## Be₂NaBO₃F₂ (space group R32, rhombohedral), at p = 5 GPa
TPSS results
calculated band gap: 7.17 eV

## Ga₅AlAs₆ (gallium aluminum arsenide) (space group Cm, monoclinic), (001) in-plane biaxial strain of +0.75%
GFN1-xTB (tight binding) results
energy relative to the unstrained cell: 0.790 meV/atom
mean in-plane stress, positive in tension: 0.776 GPa

## LaPbGe (lanthanum lead germanide) (space group P6̄m2, hexagonal)
DFT (PBEsol) results
volume: 28.7 Å³/atom

## Na2FeInF7 (space group Imma)
DFT (r2SCAN) results
largest spin moment on one atom: 3.680 μB

## Ni₄Al₂BiSb (nickel aluminum bismuth antimonide) (space group Pm, monoclinic)
DFT (PBE) results
remark: doubtful: it includes the strain energy of another functional's geometry
formation energy: -0.19 eV/atom

## NaFeO2 (space group C2/m), +2% biaxial strain in the (001) plane
AM05 results
magnetic moment: 0.00 μB/atom
lab value: unstrained NaFeO2 (R-3m): saturation moment per atom 1.25 μB (in a saturating field, pulsed-field magnetization to 25 T)

## LiHgC₁₂ (lithium mercury carbide) (space group P6/mmm, hexagonal)
DFT (PBEsol) results
remark: doubtful: it relaxed to a cell whose proportions differ from the given one's by over 8%
volume: 12.2 Å³/atom

## ScGaO₃ (scandium gallium oxide) (space group P6₃/mmc, hexagonal), (0001) in-plane biaxial strain of +2%
PET-OMat-S (machine-learned potential) results
volume: 11.6 Å³/atom

## ZrCrN₂ (zirconium chromium nitride) (space group P4/mmm, tetragonal), cell parameters taken from ZrTiN₂
DFT (PBE) results
magnetic moment: 0.73 μB/atom

## spinel Co₂ZnS₄, (110) in-plane biaxial strain of -1.2%
DFT (PBEsol) results
density: 4.922 g/cm³
mean distance to the nearest neighbour: 2.229 Å
shortest distance from S to its first shell of neighbours: 2.215 Å
longest distance from S to its first shell of neighbours: 2.304 Å
strain normal to the (110) plane: 0.985 %

## 6H-CdI₂ (space group P3̄m1, trigonal), (0001) in-plane biaxial strain of +1.5%
HSE06@PBE results
calculated band gap: 3.00 eV
lab value: unstrained CdI2 (phase not stated): band gap 3.5 eV

## NaAg₃Li₄S₄ (sodium silver lithium sulfide) (space group P4̄3m, cubic)
DFT (PBEsol) results
formation energy: -0.87 eV/atom

## CoAuTe₄ (cobalt gold telluride) (space group P2₁/c, monoclinic)
PET-OMat-S (machine-learned potential) results
remark: without LO-TO splitting
highest zone-center phonon: 192 cm-1

## HfZrTi₄N₆ (hafnium zirconium titanium nitride) (space group P3m1, trigonal)
hybrid DFT (HSE06) results
calculated band gap: 0.00 eV

## La₂ScAlO₆ (lanthanum scandium aluminum oxide) (space group P4/mmm, tetragonal)
PET-OMat-S (machine-learned potential) results
remark: without LO-TO splitting
highest zone-center phonon: 725 cm-1

## Ge₅Sn₃ (space group P3m1, trigonal), (112̄0) in-plane biaxial strain of -3%
GFN1-xTB (tight binding) results
volume: 26.6 Å³/atom

## FeCo6Pt (space group P4/mmm)
DFT (PBE) results
magnetic moment: 1.60 μB/atom

## α-quartz SiO2 (space group P3121), +1% biaxial strain in the (11-20) plane
DFT (PBE) results
volume: 13.6 Å³/atom
lab value: unstrained SiO2 (P3121): volume 12.62 Å³/atom (diffraction)

## ScGa₂AlO₆ (scandium gallium aluminum oxide) (space group R3, rhombohedral), sheared by +2.4% between the [112̄0] and [11̄00] axes
revPBE results
electron effective mass: 0.37 m_e

## AgAlMo₂O₈ (silver aluminum molybdenum oxide) (space group P2/c, monoclinic)
DFT (r2SCAN) results
remark: doubtful
hole mass (harmonic mean over directions): 2.623 m_e

## AuBS₂ (space group I4̄2d, tetragonal), cell parameters taken from AgBS₂
DFT (PBE) results
hole mass (harmonic mean over directions): 0.714 m_e

## Ge₃Si₃N₈ (space group Pm, monoclinic), (001) in-plane biaxial strain of +0.75%
HSE06@PBE results
calculated band gap: 4.76 eV

## InGaN2 (space group P3m1)
DFT (PBE) results
remark: doubtful: it includes the strain energy of another functional's geometry
formation energy: -0.10 eV/atom

## HfNbSe₄ (hafnium niobium selenide) (space group P4̄m2, tetragonal)
DFT (PBEsol) results
volume: 21.9 Å³/atom

## WMo₂VS₈ (tungsten molybdenum vanadium sulfide) (space group Pmm2, orthorhombic), (100) in-plane biaxial strain of -1.5%
GFN1-xTB (tight binding) results
density of states within about 0.4 eV of the Fermi level: 0.434 states/eV per atom
energy relative to the unstrained cell: 2.909 meV/atom
mean in-plane stress, positive in tension: -1.964 GPa

## Si2O3H2 (space group R-3), +1.2% uniaxial strain along [0001]
rev-vdW-DF2 results
remark: doubtful
hole mass (harmonic mean over directions): 7.061 m_e

## MoP (space group P-6m2), -2.25% biaxial strain in the (0001) plane
DFT (PBE) results
lattice constant a: 3.169 Å
lattice constant c: 3.240 Å
density: 7.478 g/cm³
mean distance to the nearest neighbour: 2.444 Å
shortest distance from Mo to its first shell of neighbours: 2.444 Å
longest distance from Mo to its first shell of neighbours: 2.444 Å
lab value: unstrained MoP (P-6m2): density 7.34 g/cm³; unstrained MoP (WC type, P-6m2): a = 3.23, c = 3.2 Å

## LaScF₆ (lanthanum scandium fluoride) (space group P3̄m1, trigonal)
DFT (PBE) results
remark: doubtful
electron effective mass: 6.59 m_e

## Mo4SeTe7 (space group P3m1), +1% uniaxial strain along [1-100], other dimensions held
DFT (PBEsol) results
hole mass (harmonic mean over directions): 1.446 m_e

## MoTaSe2Te2 (space group P3m1)
LAK results
density of states within about 0.2 eV of the Fermi level: 0.464 states/eV per atom

## VCd₂Ge (vanadium cadmium germanide) (space group P4/mmm, tetragonal)
SevenNet-l3i5 (machine-learned potential) results
formation energy: 0.23 eV/atom

## SiSe₂ (space group Ibam, orthorhombic), (100) in-plane biaxial strain of -1.5%
PBE+D3(BJ) results
lattice constant a: 5.904 Å
lattice constant b: 9.324 Å
lattice constant c: 5.751 Å
density: 3.903 g/cm³
mean distance to the nearest neighbour: 2.292 Å
shortest distance from Si to its first shell of neighbours: 2.292 Å
lab value: SiSe2 (Ibam): a = 5.998, b = 9.669, c = 5.851 Å (diffraction, on the paper's own axes); unstrained SiSe2 (Ibam): density 3.65 g/cm³